Computed values

α-PbO2-type GeO2 (space group Pbcn), (001) surface, ending in O over Ge, from the bulk band edges
functional: DFT-r2SCAN
ionization potential: 8.08 eV

triclinic Al17O21N3 (space group P1), Al_N, site at 0.48 0.24 0.51, multiplicity 1, Wyckoff letter a
functional: r²SCAN with HSE06 band edges
unpaired electrons (charge +3): 1
unpaired electrons (charge 0): 0.00
unpaired electrons (charge -1): 1
unpaired electrons (charge -2): 0.00

ZnV2O6 (space group Pbcn), (310) surface, ending in 3 O over ZnV2, from the bulk band edges
functional: DFT-HSE06
electron affinity: 5.83 eV

α-sodium antimony disulfide, S_Sb, in the growth environment that most promotes this defect
functional: r²SCAN with HSE06 band edges
remark: further charges may be stable
formation energy with Fermi level in mid gap: 0.08 eV

scheelite-type KTcO4 (space group I41/a), (110) surface, ending in O over O
functional: DFT-r2SCAN
filled surface states above valence top: 0.23 eV
tensile surface stress averaged over directions: 0.2 N/m

monoclinic ordered Ge0.3125Si0.6875 (space group Cm), H_i, in the growth environment that most promotes this defect
functional: r²SCAN with HSE06 band edges
formation energy with Fermi level at valence band top (charge +1): 1.69 eV
formation energy with Fermi level at valence band top (charge 0): 2.53 eV
formation energy with Fermi level at valence band top (charge -1): 2.91 eV

SiC, N migration by the interstitial mechanism, 4H, charge 0, unpaired electrons: 1
functional: DFT-r2SCAN
remark: this method missed its lab check
migration barrier (within the (0 0 1) plane): 2.44 eV

CuBe2GaS4 (space group I-42m), (101) surface, ending in half a plane of Cu over S, from the bulk band edges
functional: DFT-r2SCAN
ionization potential: 5.60 eV

monoclinic zirconium dioxide (space group P21/c), S_O, Wyckoff position 4e at (0.43, 0.17, 0.66)
functional: r²SCAN with HSE06 band edges
remark: further charges may be stable
zero phonon line (electron capture at charge +2): 2.91 eV
relaxation energy (electron capture at charge +2): 2.41 eV
mean phonon energy (electron capture at charge +2): 32 meV
lower bound on the Huang Rhys factor (electron capture at charge +2): 76.2
classical barrier to nonradiative capture (electron capture at charge +2): 0.03 eV

trigonal aluminum arsenate (AlAsO4) (space group P3121), As_Al
functional: r²SCAN with HSE06 band edges
remark: further charges may be stable
zero phonon line (electron capture at charge +2): 3.74 eV
relaxation energy (electron capture at charge +2): 1.46 eV
mean phonon energy (electron capture at charge +2): 68 meV
lower bound on the Huang Rhys factor (electron capture at charge +2): 21.4
classical barrier to nonradiative capture (electron capture at charge +2): 0.89 eV
emission peak if radiative (electron capture at charge +2): 2.28 eV

CaZn3O4 (space group Cm), Li on Ca's site
functional: DFT-HSE06
transition level above valence band (+1/0): 0.82 eV
transition level below conduction band (+1/0): 2.20 eV
transition level above valence band (0/-1): 0.90 eV
transition level below conduction band (0/-1): 2.13 eV

AgIn0.65Ga0.35Te2 (space group I-42d), random alloy
functional: r²SCAN+rVV10
energy of formation: -0.31 eV per atom

WTeSe (space group P63/mmc), disordered solid solution
functional: r²SCAN+rVV10
energy of formation: -0.33 eV per atom

rhombohedral CaVO2 (space group R-3m), (21-34) facet, CaVO2 termination above CaVO2
functional: r²SCAN+U
moment within spheres of topmost atoms (V): 1.97 μB

(AlxDy1−x)2O3 (x = 0.979) (space group R-3c), disordered solid solution
functional: DFT-HSE06
remark: 4f levels left out
calculated band gap: 7.86 eV

monoclinic palladium diphosphide (PdP2) (space group C2/c), S_P
functional: r²SCAN with HSE06 band edges
remark: further charges may be stable
transition level above valence band (+1/0): 0.99 eV
transition level below conduction band (+1/0): 0.01 eV

hexagonal Rb3Sb (space group P63/mmc), Se on Sb's site, in the growth that favours it most
functional: r²SCAN+rVV10 with HSE06 band edges
formation energy with Fermi level at valence band top (charge +1): -0.30 eV
formation energy with Fermi level at valence band top (charge 0): 0.34 eV

orthorhombic ordered Sr1.5Ca1.5Au2 (space group Amm2), (001) facet, Sr termination above Sr2Au2 and, on the other side, Au termination above 2 Ca
functional: DFT-r2SCAN
mean surface energy: 0.64 J/m²
mean tensile surface stress averaged over directions: 0.7 N/m

orthorhombic germanium disulfide (space group Fdd2), Sb_Ge, 16b site (0.12, 0.11, 0.27)
functional: r²SCAN+rVV10 with HSE06 band edges
zero phonon line (electron capture at charge +1): 1.83 eV
relaxation energy (electron capture at charge +1): 0.70 eV
mean phonon energy (electron capture at charge +1): 29 meV
classical barrier to nonradiative capture (electron capture at charge +1): 0.45 eV
emission peak if radiative (electron capture at charge +1): 1.13 eV
emission width at 300 K (electron capture at charge +1): 0.47 eV

rock-salt manganese(II) oxide (space group Fm-3m), Vac_Mn^{0}, Mn-rich conditions
functional: r²SCAN+U
change of net moment: 3 μB

BaAl4O7 (space group Pmn21), (100) surface, ending in Al over 2 O, from the bulk band edges
functional: DFT-r2SCAN
ionization potential: 7.15 eV

monoclinic MgAu2F8 (space group P21/c), small hole polaron
functional: DFT-r2SCAN
trapping energy: 0.66 eV
level above valence band: 1.69 eV
distortion energy: 1.03 eV
hopping barrier: 0.17 eV

cubic hafnium oxysulfide (HfOS) (space group P213), Fe_Hf
functional: r²SCAN with HSE06 band edges
transition level above valence band (0/-1): 0.55 eV
transition level below conduction band (0/-1): 3.46 eV
transition level above valence band (-1/-2): 2.42 eV
transition level below conduction band (-1/-2): 1.60 eV
transition level above valence band (-2/-3): 3.94 eV
transition level below conduction band (-2/-3): 0.07 eV

MgAl2S4 (space group Pnma)
functional: DFT-r2SCAN
volume: 19.2 Å³ per atom
experimental value: volume = 19.10 Å³/atom (diffraction)